DFT results

compound & space group & system & theory & remark & result & observed \\
\hline
tetragonal LiBe$_{2}$SiGe & P4/nmm & - & LDA & - & N(E) within ~0.2 eV of E$_{F}$ 0.202 states/eV per atom & - \\
Mn$_{2}$VSbTe$_{5}$ & - & two-dimensional crystal & GGA-PBEsol & - & N(E) within ~0.2 eV of E$_{F}$ 0.642 states/eV per atom; spin polarization around the Fermi energy 55.11 %; largest on-site spin moment 4.047 Bohr magnetons & - \\
hexagonal AgSnN & P6$_{3}$mc & - & r²SCAN & - & N(E) within ~0.2 eV of E$_{F}$ 0.030 states/eV per atom & - \\
orthorhombic InNiAu$_{2}$Sn$_{2}$ & Immm & - & r²SCAN & - & N(E) within ~0.2 eV of E$_{F}$ 0.437 states/eV per atom & - \\
tetragonal Si$_{2}$CGe & P-4m2 & biaxial ε$_{∥}$ = -1%, (001) plane & LDA & - & N(E) within ~0.2 eV of E$_{F}$ 0.220 states/eV per atom; E$_{strain}$ 2.287 meV per atom; average in-plane stress (tensile positive) -2.284 GPa & - \\
ThTc2Si2 & I4/mmm & +1.6% biaxial strain in the (001) plane, other dimensions held & GGA-PBEsol & - & N(E) within ~0.2 eV of E$_{F}$ 0.972 states/eV per atom; average in-plane stress (tensile positive) 5.084 GPa & - \\
trigonal MoVS$_{3}$Se & P3m1 & - & r²SCAN & - & N(E) within ~0.2 eV of E$_{F}$ 0.179 states/eV per atom; spin polarization around the Fermi energy -60.51 %; largest on-site spin moment 0.915 Bohr magnetons & - \\
Heusler TiFe$_{2}$Sn & - & biaxial ε$_{∥}$ = -0.8%, (001) plane & GGA-PBEsol & - & N(E) within ~0.2 eV of E$_{F}$ 0.254 states/eV per atom; Fermi velocity averaged over the Fermi surface 1.558 10⁵ m/s; E$_{strain}$ 2.496 meV per atom; average in-plane stress (tensile positive) -3.220 GPa & - \\
ordered ReS1.5Se0.5 & P3m1 & in the unit cell of W2S3Se & PBE+D3(BJ) & - & N(E) within ~0.2 eV of E$_{F}$ 0.793 states/eV per atom; spin polarization around the Fermi energy 13.14 %; largest on-site spin moment 0.273 Bohr magnetons & - \\
cubic Fe & Fm-3m & - & GGA-PBEsol & doubtful & N(E) within ~0.2 eV of E$_{F}$ 1.631 states/eV per atom; Fermi velocity averaged over the Fermi surface 3.748 10⁵ m/s; modulus of rigidity (Hill average) 189.5 GPa; Young's modulus (Voigt–Reuss–Hill average) 474.8 GPa; elastic constant C$_{11}$ 472.0 GPa; elastic constant C$_{12}$ 243.7 GPa & Fe (α, Im-3m): shear modulus = 81.4 GPa, Young's modulus = 210 GPa (293 K) \\
rhombohedral Sc$_{4}$RuZnGa$_{2}$ & R-3m & - & GGA-PBE & - & N(E) within ~0.2 eV of E$_{F}$ 0.476 states/eV per atom & - \\
trigonal ordered W$_{0.5}$Mo$_{0.5}$N & P3m1 & +2.25% [0001] uniaxial strain & r²SCAN & - & N(E) within ~0.2 eV of E$_{F}$ 0.650 states/eV per atom; E$_{strain}$ 8.547 meV per atom; uniaxial stress σ (positive in tension) 10.62 GPa & - \\
ZrNbCrN3 & Imm2 & -1.5% biaxial strain in the (001) plane & GGA-PBEsol & - & N(E) within ~0.2 eV of E$_{F}$ 0.454 states/eV per atom; spin polarization around the Fermi energy 5.58 %; largest on-site spin moment 2.231 Bohr magnetons; E$_{strain}$ 8.084 meV per atom; average in-plane stress (tensile positive) -8.152 GPa & - \\
3R-NbS$_{2}$ & - & +1.5% shear, axes [0001] and [11-20] & PBE+D3(BJ) & - & N(E) within ~0.2 eV of E$_{F}$ 0.858 states/eV per atom; Fermi velocity averaged over the Fermi surface 2.494 10⁵ m/s; E$_{strain}$ 0.167 meV per atom; shear stress τ 0.198 GPa & - \\
trigonal Hf$_{2}$S$_{2}$SeTe & P3m1 & - & rev-vdW-DF2 & - & N(E) within ~0.2 eV of E$_{F}$ 0.348 states/eV per atom & - \\
monoclinic WN & C2/m & - & vdW-DF-cx & - & N(E) within ~0.2 eV of E$_{F}$ 0.202 states/eV per atom; Fermi velocity averaged over the Fermi surface 6.106 10⁵ m/s; energy per atom referenced to the NiAs-type structure 120.2 meV per atom & - \\
TaNbC2 & R-3m & - & MS2 & - & N(E) within ~0.2 eV of E$_{F}$ 0.341 states/eV per atom; Fermi velocity averaged over the Fermi surface 7.576 10⁵ m/s & - \\
MoRhIr2 & P3m1 & on the lattice of MoRhCo2 & MS2 & - & N(E) within ~0.2 eV of E$_{F}$ 0.702 states/eV per atom; Fermi velocity averaged over the Fermi surface 5.475 10⁵ m/s & - \\
orthorhombic RuBi$_{2}$ & Pnnm & - & rVV10 & - & N(E) within ~0.2 eV of E$_{F}$ 0.251 states/eV per atom & - \\
α-Co & P6$_{3}$/mmc & biaxial ε$_{∥}$ = +2.4%, (0001) plane & LDA & - & N(E) within ~0.2 eV of E$_{F}$ 0.908 states/eV per atom; spin polarization around the Fermi energy -52.67 %; largest on-site spin moment 1.593 Bohr magnetons & unstrained Co (P63/mmc): ordered moment = 1.71 μB (powder, for Co) \\
monoclinic Cu$_{2}$Ag$_{5}$In$_{3}$ & Pm & biaxial ε$_{∥}$ = -3%, (001) plane & r²SCAN & - & N(E) within ~0.2 eV of E$_{F}$ 0.324 states/eV per atom & - \\
monoclinic Au$_{3}$Ag$_{2}$In$_{2}$Sn$_{3}$ & Pm & - & WC & - & N(E) within ~0.2 eV of E$_{F}$ 0.397 states/eV per atom & - \\
Hf2ZrSe4Te2 & P3m1 & +2% biaxial strain in the (0001) plane, other dimensions held & r2SCAN+D3(BJ) & - & N(E) within ~0.2 eV of E$_{F}$ 0.180 states/eV per atom; E$_{strain}$ 6.970 meV per atom; average in-plane stress (tensile positive) 2.151 GPa & - \\
trigonal Ti$_{4}$Al$_{2}$CN & P-3m1 & - & WC & - & N(E) within ~0.2 eV of E$_{F}$ 0.446 states/eV per atom & - \\